Calculated properties

compound & symmetry & case & functional & remark & result & observed \\
\hline
ZrHf3Si3Ge & Pm & - & HSE & - & computed VBM–CBM gap 0.00 eV & - \\
Ru₄SbTi₃ & #166 & - & r²SCAN & - & density of states within about 0.2 eV of the Fermi energy 0.770 states/eV per atom & - \\
AgGaO2 & Pna21 & +1% biaxial strain in the (100) plane & r²SCAN & - & threshold energy for strong absorption (10 per micrometer) 3.218 eV; reflectivity at 589 nm 13.28 %; RI at 589 nm 2.110; extinction coefficient at 589 nm 0.247; RI at 193 nm 1.930; extinction coefficient at 193 nm 0.719 & - \\
NiO₈Pt₃ & #164 & (0001)-plane biaxial strain: +2.25%, cell clamped out of plane & r²SCAN & - & computed VBM–CBM gap 0.76 eV & - \\
BaRa2Sc3Si3H3 & R3 & - & rMS-RPBEl & - & electron effective mass m* 1.18 m_e & - \\
CoPd₅Pt₂ & #139 & spin polarization neglected & GGA-PBEsol & - & computed VBM–CBM gap 0.00 eV & - \\
Lu₆N₂O₃ & #12 & -0.75% (100) biaxial strain & HSE12 & - & computed VBM–CBM gap 0.00 eV & - \\
Cd₄SeTe₄Zn & #160 & - & r²SCAN & - & heat of formation -0.58 eV/atom & - \\
CsH₅O₈P₂ & #2 & - & GGA-PBEsol & doubtful & hole effective mass (harmonic mean over directions) 8.418 m_e & - \\
N₂NbSc & #187 & - & PET-OMAD-S (machine-learned potential) & - & atomic volume 10.7 A^3/atom & - \\
AlH₆LiRb₂ & #225 & - & LDA & - & hole effective mass (harmonic mean over directions) 0.548 m_e; median optical transition energy 6.303 eV & - \\
BrC₅Cl₃OS & #14 & - & HSE06+D3 & - & computed VBM–CBM gap 3.77 eV & - \\
In₄P₄SZn & #160 & - & GGA-PBEsol & - & heat of formation -0.29 eV/atom & - \\
AsCoO₄ & #12 & - & vdW-DF2 & - & atomic volume 11.5 A^3/atom & - \\
monoclinic Ba₂BiO₆Ta & - & - & HSE & - & computed VBM–CBM gap 3.53 eV & Ba2BiO6Ta (R-3): band gap = 3.2 eV (film, 40 nm, optical absorption) \\
CaHfN₂O₈ & #147 & - & HSE & - & electron effective mass m* 3.50 m_e & - \\